Computed values

formula	symmetry	system	functional	remark	result	lab value
CH3C(CH2)CH3 adsorbed on Mo/N-terminated β-Mo2N(001)	-	-	detailed balance with unit sticking on rev-vdW-DF2	this method missed its lab check on binding energies	log₁₀ of the desorption rate coefficient in s⁻¹ at 200 °C 2.5; log₁₀ of the desorption rate coefficient in s⁻¹ at 300 °C 5.1; log₁₀ of the desorption rate coefficient in s⁻¹ at 400 °C 6.9	-
CHOH adsorbed on Si-terminated ZrSi2(021) (axes c < a < b)	-	-	r²SCAN+rVV10//rev-vdW-DF2	the same calculation in rev-vdW-DF2 missed its lab check	energy of formation from CH₄(g), H₂O(g) and H₂(g) 1.40 eV	-
Σ33 (714)[11-2] symmetric tilt grain boundary in CsCl-type RuAl	-	-	DFT-PBEsol	not checked against measurements; the work of separation may be too high	work of separation 3.87 J/m2	-
MoS₂-MoS₂-WS₂ van der Waals stack with stacking sequence AbA-CaC-AbA from the bottom up	-	sites lettered from the bottom, anions in capitals, strained to a common lattice	rev-vdW-DF2	not checked against measurements	valence band maximum with respect to the top-surface vacuum level -5.559 eV; conduction-band minimum (CBM) measured from the upper-surface vacuum level -4.475 eV	-
an O vacancy near the interface of Al2O3 on cation-terminated In0.5Ga0.5As(001)	-	5.8 Å into the amorphous Al2O3 from interface 2, the lower cation-terminated (001) face of In0.5Ga0.5As against Al2O3, at a site bonded to 3 Al, Fermi level at the VBM of In0.5Ga0.5As, against O2 molecules	DFT-HSE06	one site in one model; a nearby site is lower; a lower state of another sort isn't counted; not converged with the cell's size; a lower structure may be missing; not checked against measurements	formation energy (q = +2) 5.18 eV	-
amorphous ternary oxide containing indium and zinc in a mole ratio of 1 to 5	-	Zn atom (neighbours O at 1.95, 2.00, 2.02 and 2.02 Å; nearest metal Zn at 2.74 Å; 2.42 Å from the defect) at interstitial H (charge 0; as H on metal; nearest metals Zn at 1.7 Å, Zn at 1.7 Å, Zn at 2.4 Å, Zn at 2.7 Å and Zn at 2.8 Å)	LAK on r²SCAN geometries	a learned potential made the glass; the isotropic part lacks core polarization; this form is never the stable one in HSE06	isotropic HFCC of ⁶⁷Zn -9.3 MHz; smallest-magnitude ⁶⁷Zn A-tensor principal component -8.8 MHz; principal ⁶⁷Zn HFCC (middle in magnitude) -9.4 MHz; largest-magnitude principal value of the ⁶⁷Zn hyperfine tensor -9.8 MHz	-
Ir adatom on free-standing 1L 1H-MoS₂ with one V_Mo point defect	-	-	r²SCAN+rVV10	not checked against measurements; the atom falls into the opening, which then holds it; a hop in from further out wasn't calculated; leaving the opening costs more	through-plane migration barrier across the sheet from the landing site 0.00 eV	-
clean Si(100)-p(2×2) with buckled dimers	-	surface Si atom (bonded to 3 Si, and to Cl of the adsorbate; 0.3 Å below the adsorbate-free surface's top heavy atom; one of 2 alike) beside reacted HfCl4 (split into Cl2Hf (on Si) and 2 × Cl (on Si)), coverage 0.85 per nm²	PBEsol ΔSCF on r²SCAN+rVV10 geometries	its lab check passed, but had no case like this; other products may be lower	BE(Si 2p3/2) relative to E_vac of the surface prior to adsorption (single-line experimental calibration) 105.09 eV; Si 2p3/2 chemical shift referenced to the substrate's own Si 2p3/2 line 0.75 eV	-
cubic BAs	F-43m	C on As's site	DFT-r2SCAN	-	Bader charge of the C atom in charge state -1 -1.89 e	-
polar orthorhombic HfO₂ with Ti substituting for 6.25% of the cations	-	stress-free, one quasi-random Hf30Ti2O64 cell, single domain, axis 1 the long one and 3 along the polarization as counted from fluorite	DFT-PBEsol	not checked against measurements	piezoelectric modulus e33 -1.48 C/m²; piezoelectric modulus e31 -2.09 C/m²; piezoelectric modulus e32 -1.68 C/m²; piezoelectric modulus e15 -0.37 C/m²; piezoelectric modulus e24 0.70 C/m²	-
wurtzite ZnO doped with 50% Mg on the cation sites	-	(0001) film at -2% biaxial strain, one quasi-random Zn24Mg24O48 cell, uniform polarization reversal through the layered hexagonal structure	DFT (LDA)	-	half the switched polarization along c 92.0 μC cm⁻²	-
Ir	Fm-3m	vacancy-mediated Co diffusion, on Ir's site, paired with a vacancy of Ir	PBEsol on r²SCAN geometries	-	magnetic moment of the cobalt atom in the minimum-energy configuration 0.0 Bohr magnetons	-
α-Si₃N₄	-	Al interstitial, with the pure elements as reservoirs	DFT-HSE06	a lower state may be missing; the guest may have taken a host atom's site; not checked against measurements	formation energy with the Fermi level at midgap 3.93 eV; preferred defect charge q with the electron chemical potential at mid-gap 1 e; energy of formation for net charge +1 with the electron chemical potential at the VBM 0.86 eV; energy of formation for net charge 0 with the electron chemical potential at the VBM 4.22 eV; energy of formation for net charge -1 with the electron chemical potential at the VBM 8.19 eV	-
P21/c-phase ZrO₂ with 6.25% of cation sites Y, 3.12% of cation sites Ce and 1.56% of O sites vacant to compensate charge	-	stress-free, one quasi-random Zr29Y2CeO63 cell	DFT (LDA)	-	orientationally averaged static dielectric constant, clamped cell 19.9; lowest principal low-frequency permittivity at constant strain, electronic plus ionic 16.9; median principal value of the static relative permittivity tensor, constant strain 20.6; greatest principal value of the static relative permittivity tensor at zero strain change 22.2	-
the aqueous conversion of [Cu(C4H4NO2)(H2O)] (linear, singlet, ligand bound by 1 amide N) to [Cu(C4H4NO2)(H2O)2] (T-shaped, singlet, ligand bound by 1 amide N)	-	balanced by liquid water; ligand, in any protonation state: succinimidate	PBE0-D3(BJ)/SMD//B3LYP-D4 with no outer waters	not checked against measurements	standard Gibbs energy change at 25 °C 4.0 kJ mol⁻¹	-
AlNi	Pm-3m	isolated 1.82 nm thick (110) slab, 9 atomic layers, with 8.6 H atoms/nm² adsorbed in an ordered layer on the top face	PBEsol on rescaled r²SCAN geometries	not checked against measurements	energy of adsorption per hydrogen atom from 1/2 H₂, negative when bound, neglecting zero-point vibrations -0.50 eV	-
gas-phase dissociation MgH2⁺ (in loosely held pieces) → MgH + H⁺	-	-	ωB97M-V//ωB97X-D3(BJ)	not checked against measurements	ΔE_diss(0 K) 9.05 eV	-
La2Zn17	R-3m	r2SCAN structure	HSE06 + Boltzmann transport with a constant mean free path	not checked against measurements	transverse orbital magnetoresistance Δρ/ρ at Bλ = 100 T nm (averaged over three axes) 4.2 %; transverse orbital magnetoresistance Δρ/ρ at Bλ = 1000 T nm (averaged over three axes) 100 %; orbital magnetoresistance with field parallel to current (average of three axes, B times mean free path = 100 T nm) 2.3 %; orbital magnetoresistance with field parallel to current (average of three axes, B times mean free path = 1000 T nm) 29 %	-
amorphous SiO₂ with an orthorhombic Hf₀.₅Zr₀.₅O₂(100) overlayer	-	Si atom (bonded to 3 O at 1.61 to 1.65 Å and 1 Si at 2.34 Å; 3.3 Å from the defect's centre; 1.6 Å into the amorphous SiO2 from the interface) at an O vacancy (charge 0; 0.7 Å into the amorphous SiO2 from the interface) in a stack	PBEsol ΔSCF on HSE06 geometries	atoms' shifts narrowly missed their lab check; one small model of the interface; the alloy is an ordered stand-in; atoms move off their sites; the frozen core made Si's shifts 12% too large in test molecules	ΔBE (Si 2p, same atom, with defect minus without) -0.58 eV; Si 2p ΔBE, initial-state part (with defect minus without, same atom) -0.31 eV; ΔEB^final(Si 2p), screening term only, vs. the same atom without the defect -0.27 eV	-
the gas-phase dissociation BH2(CO) → BH(CO) + H	-	-	ωB97M-V//ωB97X-D3(BJ)	not checked against measurements	bond dissociation energy (BDE) at 0 K 3.81 eV	-
tantalum atom replacing hafnium in a free-standing 1T-HfS₂ monolayer	-	-	dielectric-dependent range-separated hybrid r²SCAN	such values missed their lab check	(+/0) thermodynamic transition level above the valence band edge 1.90 eV; (+/0) thermodynamic transition level below the conduction band edge 1.16 eV; (+1/0) charge transition level relative to the vacuum level -5.60 eV; (0/−) thermodynamic transition level above the valence band edge 2.47 eV; (0/−) thermodynamic transition level below the conduction band edge 0.59 eV; (0/-1) charge transition level relative to the vacuum level -5.03 eV	-
amorphous InGaZnO4	-	Zn atom (bonded to 4 O; 3.15 Å from the defect) at an O vacancy (charge 0; the missing O was bonded to 1 In, 1 Ga and 1 Zn; nearest metals Ga at 1.7 Å, Zn at 1.8 Å, In at 2.4 Å, Zn at 3.2 Å and In at 3.4 Å)	DFT-r2SCAN	not checked against measurements; a learned potential made the glass; with the core hole its sign may differ	Zn 1s binding energy shift in the initial-state approximation, relative to the Zn mean in the pristine film -0.04 eV; initial-state chemical shift of the Zn 1s XPS binding energy from the same atom's defect-free value 0.00 eV	-
Nb adlayer on the Si-terminated NbSi₂(10-12) surface	-	1.53 nm² cell	rev-vdW-DF2	the surface itself rearranges; at best metastable in rev-vdW-DF2; may be far too high, as forms that rebuild the surface were set aside	surface work function at 16.9 adsorbates/nm² 4.07 eV; layer-averaged Bader charge of the adsorbates at a surface density of 16.9 nm⁻² 0.26 e	-
gas-phase dissociative ionization e⁻ + Mo(CO)(PMe3) → Mo(CO)⁺ + PMe3 + 2 e⁻	-	-	r²SCAN-D4//ωB97X-D3(BJ)	not checked against measurements	0 K thermochemical limit for the reaction 8.32 eV	-
Ta	Im-3m	B interstitial migration, path: the lowest for long-range travel	RPBE	the same calculation in PBEsol missed its lab check	pressure derivative of the migration barrier, dE_m/dP 0.1 Å3; lowest slope of migration energy vs. tensile biaxial strain in the (110) plane among hop orientations -39 meV/%; dE_m/dε for in-plane biaxial strain, (110) plane (ε > 0 in tension, max. over orientations) 74 meV/%; min. dE_m/dε over orientations (uniaxial stress ∥ [100], tensile ε > 0) -52 meV/%; largest (most positive) strain coefficient of the migration energy among orientations, under uniaxial tension along [100] 104 meV/%	-
amorphous HfO₂ film surface with an areal OH density of 6.7/nm²	-	reaction HfCl4 → HfCl3* + Cl* at a full inhibitor layer of acetic acid (bound by AcOH + OH* → C2H3O2* + H2O; 6.7 per nm²), 1.19 nm² cell, gas at 10 Pa	transition-state theory on HSE06-D3(BJ)//r²SCAN+rVV10	not checked against measurements; from a constrained structure, not a true saddle; one patch of a glass that a learned potential made; other bonds change too; with estimated vibrations	kB T² d ln k/dT for the reaction from the adsorbed state at 250 °C 4.31 eV; log10 of the rate constant from the adsorbed state in s⁻¹ at 250 °C -28.5; lg of the reactive collision probability at the surface at 250 °C -32.0	-
gas-phase reaction Ru(chd)(CO)2 + B(OH)(OSiH3)2 → RuH(OB(OSiH3)2)(chd)(CO)2	-	second reactant: a molecular model of boron's hydroxyl; surface modeled: silica; chd: 1,3-cyclohexadiene	PW6B95-D3(BJ)//ωB97X-D3(BJ)	not checked against measurements; a species has a lower, rearranged form; the path may end in a higher isomer of the product	ΔrH(298 K) -22.9 kJ mol⁻¹	-
YAl2Ge2	P-3m1	-	DFT-r2SCAN	-	lattice constant a 4.239 Å; length of lattice vector c 6.656 Å	a = 4.205, c = 6.699 Å (diffraction)
HfN	Fm-3m	Au at the N position, rich limits set by the pure elements or spontaneous vacancies, ignoring other compounds	optB86b-vdW on r²SCAN geometries	not checked against measurements	E_sol(Au), Hf-rich, μ_Au = E_bulk(Au) 4.44 eV; E_sol(Au), N-rich, μ_Au = E_bulk(Au) 6.10 eV	-
the gas-phase ion-pair formation e⁻ + WHCl2 → WHCl⁺ + Cl⁻ + e⁻	-	-	ωB97M-V//ωB97X-D3(BJ)	not checked against measurements	0 K thermochemical limit for the reaction 9.11 eV	-
the gas-phase reaction SiH3N(CH3)2 → SiH3NCH3 + CH3	-	-	a collision-limit estimate on r²SCAN-D4//PBE0-D3(BJ) with Lindemann falloff	not checked against measurements	log10 of an upper bound on the rate constant in s⁻¹ at 300 °C, in 100 Pa of N₂ -9.5	-
abstraction IrCl₃(g) + SiH₃(g) → IrCl₂(g) + SiH₃Cl(g)	-	-	PBE0-D3(BJ)//ωB97X-D3(BJ)	the same calculation in ωB97M-V missed its lab check on transition metals' reaction enthalpies; strong spin-orbit coupling is left out	ΔrH(298 K) -201.2 kJ mol⁻¹	-